DFT results

Compound	Symmetry	System	experimental value	Method	Remark	Volume [Å³ per atom]
OsKCsO<sub>4</sub>	I-4, no. 82	-	-	HSE06	-	26
NaLa2TaS4O2	P1	-	-	vdW-DF2	-	23
SrAl4	I4/mmm	-	-	PET-OMAD-S (machine-learned potential)	-	22
TiRu	R-3m, no. 166	-	TiRu (Pm-3m): volume = 14.47 Å³/atom (diffraction)	BEEF-vdW	-	15
Sb<sub>4</sub>AlNAs<sub>4</sub>	I-4, no. 82	-1% uniaxial strain parallel to [110]	-	PET-OMAD-S (machine-learned potential)	doubtful: the cells may differ in a second way, such as a distortion that only some of them made, so their differences needn't come from the stated change	24
NaNb<sub>3</sub>O<sub>8</sub> (sodium triniobate)	C2/c, no. 15	-	NaNb3O8 (Pmmn): volume = 14.05 Å³/atom (diffraction)	PBEsol	-	12
PbSeS	Pmn21	-	-	r²SCAN	-	30
SnCr<sub>2</sub>MnO<sub>6</sub>	R3, no. 146	-	-	PBEsol	-	10
Mg<sub>4</sub>RbSb<sub>3</sub>	P4/mmm, no. 123	pressurized to 2 GPa	-	r²SCAN	-	29
IrRuSrSe<sub>6</sub>	P312, no. 149	-	-	r²SCAN	-	23
AlAgZr<sub>2</sub>	P4/mmm, no. 123	-	-	PET-MAD-S 1.6 (machine-learned potential)	-	19
Pt<sub>4</sub>La<sub>4</sub>SbAs<sub>3</sub>	Imm2, no. 44	-	-	PBEsol	-	23
CuNb	P4/mmm, no. 123	-	-	PET-OMat-S (machine-learned potential)	-	15
BiHg<sub>3</sub>ClI<sub>2</sub>	Pm, no. 6	-	-	LDA+SOC	-	34
Mg<sub>3</sub>SnO<sub>4</sub>	P-4m2, no. 115	-	-	MACE-MPA-0 (machine-learned potential)	-	14
Y2H2ClI3	P3m1	-	-	rVV10	-	25
ZnHg<sub>2</sub>CdS<sub>4</sub>	P3m1, no. 156	-	-	PET-OMAD-S (machine-learned potential)	-	24
Ba<sub>3</sub>STe<sub>2</sub>	P-3m1, no. 164	-	-	r²SCAN	-	40
KClF	I4/mmm, no. 139	-	-	SevenNet-l3i5 (machine-learned potential)	-	23
ordered Sn<sub>0.4</sub>Ge<sub>0.6</sub>	R3m, no. 160	-	-	BEEF-vdW	-	29
Si2CGe	I-42d	-0.75% biaxial strain in the (001) plane	-	PBEsol	-	15
HfOSe	P4/nmm, no. 129	-	-	LDA	-	14
Ga<sub>2</sub>Cu<sub>4</sub>ZrSc	P-6m2, no. 187	-	-	r2SCAN+SOC	-	15
Sc2Te	P63/mmc	-	-	r²SCAN	-	26